| Crystal | Symmetry | Case | experimental value | Method | Remark | Result |
|---|---|---|---|---|---|---|
| KNiO₄P | Pna2₁ | - | - | r2SCAN+U | - | bulk elastic modulus 59 GPa |
| CaSi₄Sr | I4̄m2 | - | - | DFT-r2SCAN | - | shear modulus 43 GPa; elastic modulus 105 GPa |
| α-B₃BiO₆ | C2 | - | highest zone-centre phonon 1484 cm⁻¹ (single crystal, 300 K, polarized infrared reflectivity) | DFT-HSE06 | without LO-TO splitting | highest optical phonon frequency at Γ 1500 cm-1 |
| Ba₂O₁₆Zr₇ | R3̄ | - | - | r2SCAN+rVV10 | - | theoretical density 5.93 g/cm^3; decomposition energy ΔEd (compound minus competing phases) 36 meV per atom; E_coh per atom 7.39 eV/atom |
| NbVO5 | P4/n | - | - | r2SCAN+U+rVV10 | - | cell volume per atom 13 A^3/atom |
| Y3GaO6 | R-3 | temperature: 300 | - | DFT-HSE06 | - | largest principal value of the lattice thermal conductivity tensor at 300 K (HSE06, phonon BTE) 8.43 W m⁻¹ K⁻¹; isotropic average of κl at 300 K in the absence of isotopic disorder (HSE06 Boltzmann transport calculation) 8.05 W m⁻¹ K⁻¹; fractional four-phonon scattering rate Γ4/Γ_tot of heat-carrying phonons at 300 K from the HSE06 Boltzmann transport equation (BTE) 3.1 %; phonon mean free path at which the normalized cumulative κL reaches 0.5 (BTE with HSE06, T = 300 K) 57.5 nm; BTE-calculated a-axis lattice thermal conductivity κL at T = 300 K at the HSE06 level 8.43 W m⁻¹ K⁻¹; HSE06 phonon thermal conductivity in the b direction at 300 K from Boltzmann transport theory 8.43 W m⁻¹ K⁻¹ |
| Cu₃DyS₃ | R3̄ | - | Cu3DyS3 (trigonal, P-3): density 5.94 g/cm³ (pycnometric) | DFT-r2SCAN | - | theoretical density 6.13 g/cm^3; decomposition energy ΔEd (compound minus competing phases) -4 meV per atom |
| Mo₃Si | P4₂/nbc | - | Mo3Si (A15, Pm-3n): density 8.97 g/cm³ (X-ray) | DFT-r2SCAN | - | theoretical density 8.81 g/cm^3; decomposition energy ΔEd (compound minus competing phases) 117 meV per atom; E_coh per atom 5.60 eV/atom; N(EF) 0.50 per eV per atom |
| CuMgP2O7 | P-1 | - | - | r2SCAN+U | - | theoretical density 3.69 g/cm^3; decomposition energy ΔEd (compound minus competing phases) -12 meV per atom |
| Ho3N2 | P-3m1 | (10-13) surface | - | DFT-r2SCAN | - | surface energy per unit area 1.2 J/m2 |
| Mg₂SnZr | P4/mmm | - | - | r2SCAN, from the optical spectrum | - | conduction-electron plasma energy 4.55 eV |
| O₆SrTa₂ | Pnma | - | band gap 4.4 eV (orthorhombic) | G0W0 with spin-orbit coupling | - | computed VBM–CBM gap 5.2 eV |